Simulation summary

formula, space group, system, method, remark, result, lab value
Ge2Sc2Se5, "P-3m1, #164", -, rVV10, -, elastic constant C13 22.01 GPa; elastic constant C33 60.58 GPa; elastic constant C44 15.01 GPa, -
Bi3SbTe6, "R3m, #160", (0001) plane strained biaxially by -3%, PBE+D3(BJ), -, volume 32.1 Å³ per atom, -
1H-AlCaSi, -, "(0001)-plane biaxial strain: +1.5%, cell clamped out of plane", MACE-MPA-0 (machine-learned potential), -, lowest optical phonon at the zone centre (negative if imaginary) 88.87 cm⁻¹, -
Ge2NbSi2Ti, "C2, #5", -, DFT-PBE, -, shortest distance from Nb to its first shell of neighbours 2.625 Å; longest distance from Nb to its first shell of neighbours 2.886 Å, -
HfN2Ti, "P4/mmm, #123", under 6 GPa pressure, DFT-PBEsol, -, density of states within about 0.2 eV of the Fermi level 0.382 states/eV per atom; mean Fermi velocity 7.804 10⁵ m/s, -
B2FePt, "Pmc21, #26", -, DFT-PBEsol, without LO-TO splitting, highest zone-center phonon frequency 665 cm⁻¹, -
TiNbC2, P4/mmm, -, revTPSS, -, volume 10.7 Å³ per atom, -
Ga6AlSb7, Imm2, at 1.5 GPa, DFT-PBEsol, -, hole mass (harmonic mean over directions) 0.059 m_e, -
YInSc4Al2N8, Cm, -, PET-MAD-S 1.6 (machine-learned potential), without LO-TO splitting, highest zone-center phonon frequency 675 cm⁻¹, -
Nb3ZrO8, I-42m, -, DFT-PBEsol, -, volume 10.6 Å³ per atom, -
Hf2O10Zr3, "R-3m, #166", under 10 GPa pressure, DFT-PBE, -, hole mass (harmonic mean over directions) 0.723 m_e, -
LaTe3, "Cmcm, #63", -, DFT (LDA), -, density of states within about 0.2 eV of the Fermi level 0.252 states/eV per atom, -
Ge2Pd3PtV2, "Pm, #6", -, DFT-r2SCAN, doubtful: it includes the strain energy of another functional's geometry, formation energy -0.32 eV per atom, -
AlNiO6Y2, "R-3, #148", (0001) plane strained biaxially by -2%, SevenNet-0 (machine-learned potential), -, "energy relative to the unstrained cell 7.182 meV/atom; mean in-plane stress, positive in tension -5.368 GPa", -
Bi2LaLi3, "P-3m1, #164", "(0001)-plane biaxial strain: +2%, cell clamped out of plane", r²SCAN0, -, calculated smallest direct gap 1.917 eV, -
CoCu5Ni4, "P-6m2, #187", under 10 GPa pressure, DFT-PBE, -, net magnetic moment 0.17 μB per atom, -
PdSi6Sr2Zn, "Cm, #8", under 5 GPa pressure, DFT-PBE, -, lattice constant a 10.65 Å; lattice constant b 4.319 Å; lattice constant c 8.555 Å; density 4.743 g/cm³; mean distance to the nearest neighbour 2.585 Å; shortest distance from Si to its first shell of neighbours 2.416 Å, -
BN, -, "sheet, +2.4% uniaxial strain along a shortest lattice vector, other dimensions held", Tersoff (force field), without LO-TO splitting, highest zone-center phonon frequency 1618 cm⁻¹, -
Co2IrNi, "P4/mmm, #123", under 16 GPa pressure, DFT-PBE, -, density of states within about 0.2 eV of the Fermi level 1.507 states/eV per atom; mean Fermi velocity 2.645 10⁵ m/s; spin polarisation near the Fermi level -29.44 %; largest spin moment on one atom 1.339 μB, -
FIn2P, "P4/nmm, #129", -, DFT-PBEsol, -, formation energy -0.76 eV per atom, -
GeO4Si, "C2221, #20", -, DFT-PBE, -, volume 15.3 Å³ per atom, -
AlGa3P3Sb, "Pmm2, #25", fixed Ga3AlAs3Sb cell, DFT-r2SCAN, -, mean distance to the nearest neighbour 2.485 Å; mean distance from the P site to its 4 nearest neighbours 2.463 Å, -
MgP2Rh, "R3m, #160", -, SCAN, -, density of states within about 0.2 eV of the Fermi level 0.501 states/eV per atom; mean Fermi velocity 4.951 10⁵ m/s, -
Al, -, -, DFT-r2SCAN, -, volume 15.9 Å³ per atom, volume = 16.60 Å³/atom (diffraction)
Ag2BrCl3Na2, "Pmm2, #25", -, DFT-PBE, -, longest distance from Na to its first shell of neighbours 2.991 Å, -
Co2PdSi4Zr, "Pm, #6", under 8 GPa pressure, DFT-PBEsol, -, lattice constant a 4.245 Å; lattice constant b 4.041 Å; lattice constant c 6.040 Å; density 6.861 g/cm³; mean distance to the nearest neighbour 2.308 Å, -
AgS2Sc, "R3m, #160", -, DFT-PBEsol, -, calculated smallest direct gap 1.805 eV, -
AuTe2Tl, "I-4m2, #119", (001) plane strained biaxially by -1.5%, DFT-PBEsol, -, lattice constant a 3.696 Å; lattice constant c 16.50 Å; density 9.671 g/cm³; mean distance to the nearest neighbour 2.862 Å; shortest distance from Au to its first shell of neighbours 2.681 Å; longest distance from Au to its first shell of neighbours 2.681 Å, -
B2FeNi, "Pmn21, #31", (001) plane strained biaxially by -2%, SevenNet-0 (machine-learned potential), -, "energy relative to the unstrained cell 6.117 meV/atom; mean in-plane stress, positive in tension -6.317 GPa", -
GdIr2KS6, "P4/mmm, #123", under 4 GPa pressure, DFT-r2SCAN, "doubtful: the run may have ended in a false, metastable or unconverged electronic or spin state", density of states within about 0.2 eV of the Fermi level 0.655 states/eV per atom; spin polarisation near the Fermi level 7.47 %, -
GeO4Ti, "Cmmm, #65", -, SevenNet-0 (machine-learned potential), -, shear modulus (Hill average) 106.5 GPa; Young's modulus (Hill average) 269.3 GPa; Poisson's ratio (Hill average) 0.264; longitudinal speed of sound in a polycrystal 8.171 km/s; transverse speed of sound in a polycrystal 4.625 km/s; elastic Debye temperature 704.8 K, -
AlLuO6Sc2, "P-6m2, #187", under 3 GPa pressure, LAK, -, volume 12.1 Å³ per atom, -